Simulation summary

At the r2SCAN+U level, Fe3 O14 P4 Pb1 [P2_1/c] (remark: without LO-TO splitting) shows a highest zone-center phonon frequency of 1205 cm-1. At the DFT-r2SCAN level, ordered Ba0.5Sr0.5MgF4 [I-4] (remark: without LO-TO splitting) shows a highest zone-center phonon frequency of 529 cm-1. According to DFT-r2SCAN, Fe6 Ge2 Si1 [P-62m] (remark: without LO-TO splitting) has a highest zone-center phonon frequency of 444 cm-1. At the r2SCAN+U level, FeNbO3F [P21/m] (remark: without LO-TO splitting) shows a highest zone-center phonon frequency of 918 cm-1. At the DFT-r2SCAN level, K3 Nd1 O8 V2 [P2_1/m] (remark: has imaginary modes; without LO-TO splitting) shows a highest zone-center phonon frequency of 921 cm-1. At the r2SCAN+U level, Mg3 Mn4 O7 [Immm] (remark: without LO-TO splitting) shows a highest zone-center phonon frequency of 594 cm-1. At the DFT-r2SCAN level, Cu2 S2 Se2 Si1 Zn1 [C2] (remark: without LO-TO splitting) shows a highest zone-center phonon frequency of 479 cm-1. According to r2SCAN+rVV10, RbBiS2 [R-3m] (remark: without LO-TO splitting) has a highest zone-center phonon frequency of 257 cm-1. At the r2SCAN+rVV10 level, γ-GaSe [R3m] (remark: without LO-TO splitting) shows a highest zone-center phonon frequency of 310 cm-1. As measured, GaSe (R3m) has a highest zone-centre phonon of 307.4 cm⁻¹ (γ, single crystal, 298 K, A1 mode, Raman scattering). At the DFT-r2SCAN level, Fe6 Ge6 Ti1 [P6/mmm] (remark: without LO-TO splitting) shows a highest zone-center phonon frequency of 340 cm-1. According to DFT-r2SCAN, Li10Zn4O9 [P42/nmc] (remark: without LO-TO splitting) has a highest zone-center phonon frequency of 713 cm-1. At the PBEsol+U level, O2 S1 Yb2 [P-3m1] (remark: without LO-TO splitting) shows a highest zone-center phonon frequency of 473 cm-1. According to r2SCAN+rVV10, Cr1 S4 Se2 V2 [Pc] (remark: without LO-TO splitting) has a highest zone-center phonon frequency of 420 cm-1. According to DFT-r2SCAN, kilchoanite (Ca3Si2O7) (remark: without LO-TO splitting) has a highest zone-center phonon frequency of 1046 cm-1. At the DFT-r2SCAN level, Cu4 Ge2 Zr3 [P-62m] (remark: without LO-TO splitting) shows a highest zone-center phonon frequency of 265 cm-1. According to r2SCAN+rVV10, TiSb3S8 [R-3m] (remark: without LO-TO splitting) has a highest zone-center phonon frequency of 340 cm-1. At the r2SCAN+rVV10 level, MgZnTe2 [Pmn21] (remark: without LO-TO splitting) shows a highest zone-center phonon frequency of 278 cm-1. According to DFT-r2SCAN, Au1 F5 Pd1 [P-1] (remark: without LO-TO splitting) has a highest zone-center phonon frequency of 569 cm-1. At the DFT-r2SCAN level, Y5Nb2O12 [C2/m] (remark: without LO-TO splitting) shows a highest zone-center phonon frequency of 759 cm-1. At the DFT-r2SCAN level, ordered HgGe0.5Si0.5P2 [I-4] (remark: without LO-TO splitting) shows a highest zone-center phonon frequency of 459 cm-1. At the r2SCAN+rVV10 level, Ba1 Cu1 La1 Se3 [Cmcm] (remark: without LO-TO splitting) shows a highest zone-center phonon frequency of 191 cm-1. According to r2SCAN+rVV10, Rb2Te2 [P-62m] (remark: without LO-TO splitting) has a highest zone-center phonon frequency of 176 cm-1. At the DFT-r2SCAN level, Bi1 O8 Pt3 [P6_3mc] (remark: without LO-TO splitting) shows a highest zone-center phonon frequency of 605 cm-1. At the r2SCAN+rVV10 level, Ba1 Mn1 S2 [Pnma] (remark: without LO-TO splitting) shows a highest zone-center phonon frequency of 407 cm-1. According to DFT-r2SCAN, As1 H6 N1 O4 [I-42d] (remark: has imaginary modes; without LO-TO splitting) has a highest zone-center phonon frequency of 3286 cm-1. According to r2SCAN+rVV10, Mn3 Rb2 Se4 [Ibam] (remark: without LO-TO splitting) has a highest zone-center phonon frequency of 254 cm-1. At the DFT-r2SCAN level, Be4TeO7 [F-43m] (remark: without LO-TO splitting) shows a highest zone-center phonon frequency of 986 cm-1. At the DFT-r2SCAN level, Ag1 F6 Ga1 Mg1 [P-31c] (remark: without LO-TO splitting) shows a highest zone-center phonon frequency of 563 cm-1. At the DFT-r2SCAN level, K2 O5 Te2 [P2_1/c] (remark: without LO-TO splitting) shows a highest zone-center phonon frequency of 778 cm-1. According to r2SCAN+rVV10, Ge1 Se4 Sr2 [P2_1] (remark: without LO-TO splitting) has a highest zone-center phonon frequency of 296 cm-1. At the r2SCAN+rVV10 level, GaS [R3m] (remark: without LO-TO splitting) shows a highest zone-center phonon frequency of 366 cm-1. Experimentally, GaS (3-layer polytype, R3m) has a highest zone-centre phonon of 358.7 cm⁻¹ (nanostructure, Raman). At the DFT-r2SCAN level, 1111-type CaFeAsF (remark: without LO-TO splitting) shows a highest zone-center phonon frequency of 341 cm-1.